tantalum niobium carbide (Ta3NbC4) (R-3m, No. 166) | DFT-r2SCAN | E_f: -0.68 eV per atom
technetium aluminum germanide (Tc2Al2Ge) (P3m1, No. 156) | DFT-r2SCAN | E_f: -0.12 eV per atom
cesium lithium manganese sulfide (CsLiMnS2) (I-4m2, No. 119) | DFT-r2SCAN | E_f: -1.42 eV per atom
alpha-PbO2-type stannic oxide | r²SCAN+rVV10 | E_f: -1.94 eV per atom; vs lab value: SnO2 (P42/mnm): formation enthalpy = -580.9 kJ/mol (298 K, Barin thermochemical tables)
Li2AgSn2 intermetallic (I4_1/amd, No. 141) | DFT-r2SCAN | E_f: -0.33 eV per atom
NaLiSi2C4 (P3m1) | r²SCAN+rVV10 | E_f: 0.32 eV per atom
NOBrF6 (P1, No. 1) | r²SCAN+D4 | E_f: -0.85 eV per atom
TaWS4 (Pmm2) | rev-vdW-DF2 | E_f: -0.97 eV per atom